PBEsol predicts that CuAu2Sb2 (I4/mmm, no. 139) (with the lattice vectors of LiAu2Sb2) has a calculated bandgap of 0.0 eV.
LDA predicts that Cs2AuF4 (I4/mmm) (+2.4% biaxial strain in the (001) plane) has a calculated bandgap of 0.0 eV.
HSE06 predicts that Sc2GaAl3N6 (Cm, no. 8) (remark: doubtful: it includes the strain energy of another functional's geometry) has a ΔE relative to the C2/m ordered structure (57% unlike pairs) of -24.28 meV per atom.
r²SCAN gives CaCu2S2 (I4/mmm, no. 139) an E_f of -1.0 eV per atom.
PET-OMat-S+D3(BJ) (machine-learned potential) predicts that GaIn5N6 (P3m1, no. 156) has an atomic volume of 15 A^3/atom.
In experiments on ScAs (Fm-3m), the formation enthalpy is -268 kJ/mol (298 K, thermochemical tables). r²SCAN gives scandium arsenide (F-43m, no. 216) an E_f of -1.1 eV per atom.
r²SCAN predicts that Mo3Al8 (C2/m, no. 12) (uniaxial strain ∥ [010]: -3%, transverse dimensions constant) has a ⟨d_NN⟩ of 2.585 Å, a minimum distance from Mo to its nearest neighbors of 2.509 Å and a maximum distance from Mo to its first-shell neighbors of 2.990 Å.
PBE+U gives Na3Ag3NiO4 (P63mc, no. 186) an E_f of -0.9 eV per atom.
Stillinger-Weber (force field) gives 10H-zinc sulphide (P63mc, no. 186) (biaxial ε_∥ = +0.8%, (0001) plane) a strain energy of 0.747 meV per atom and an average in-plane normal stress (+ tensile, − compressive) of 0.752 GPa.
PBEsol predicts that PbIrPAs (P3m1, no. 156) (biaxial ε_∥ = +1%, (0001) plane) has an atomic volume of 24 A^3/atom.
When unstrained TaN (ε, hexagonal, P-62m) is measured, the band gap is 0 eV (a metal, no gap). r²SCAN gives tantalum nitride (P63/mmc, no. 194) (biaxial ε_∥ = -1%, (11-20) plane) a calculated bandgap of 0.0 eV.
PBE gives Ga2Ge2O7 (Fd-3m) a volumetric mass density of 5.987 g/cc, a ⟨d_NN⟩ of 1.935 Å, a lattice parameter a of 9.584 Å and a ⟨d⟩ from the Ga site to its 2 NNs of 2.075 Å.
PET-OMat-S+D3(BJ) (machine-learned potential) gives TaNbMo2O11 (R3m, no. 160) an atomic volume of 16 A^3/atom.
PBEsol gives Na3V6N11 (P4bm, no. 100) (-1% [100] uniaxial strain) a m_e* of 1.46 m0.
PBE gives cubic strontium fluoride (external pressure of 8 GPa) a calculated bandgap of 7.3 eV.
PBE+D3(BJ) predicts that Cd2AsPTe6 (Cm, no. 8) (-0.75% [010] uniaxial strain) has a lattice parameter a of 7.029 Å, a b-axis lattice constant of 12.06 Å, a unit-cell parameter c of 7.522 Å, a volumetric mass density of 5.991 g/cc, a ⟨d_NN⟩ of 2.593 Å and a minimum distance from Te to its nearest neighbors of 2.455 Å.
MACE-MPA-0 (machine-learned potential) predicts that ZnCdSn2O6 (R3, no. 146) has a lowest optical phonon frequency at Γ (imaginary shown as negative) of 101.1 1/cm.
PET-OMAD-S (machine-learned potential) gives CsRbTiBr3I3 (C2, no. 5) (remark: without LO-TO splitting) a highest optical phonon frequency at Γ of 260 1/cm.
PBE+D3(BJ) predicts that CaMg3H8 (Immm) (at 4.5 GPa) has an atomic volume of 10 A^3/atom.
PBEsol gives AuInO2 (P63/mmc, no. 194) (uniaxial strain ∥ [11-20]: +2.4%, transverse dimensions constant) a ⟨d_NN⟩ of 2.078 Å, a minimum distance from O to its nearest neighbors of 2.042 Å and a maximum distance from O to its first-shell neighbors of 2.206 Å.
r²SCAN predicts that Ag2MnCoO3 (P212121, no. 19) has a maximum spin magnetic moment on a single atom of 4.410 μ_B.
AM05 gives cesium chloride (Pm-3m, no. 221) (ε_biax = -4.5% in the (110) plane, all other strains zero) a strain energy of 20.99 meV per atom and an average in-plane normal stress (+ tensile, − compressive) of -2.468 GPa.
LDA+U gives HfGeSi2O8 (I-4m2, no. 119) a m_e* of 0.38 m0.
r2SCAN+rVV10 predicts that Sr2ZrTiO6 (I4/m, no. 87) has an E_f of -3.6 eV per atom.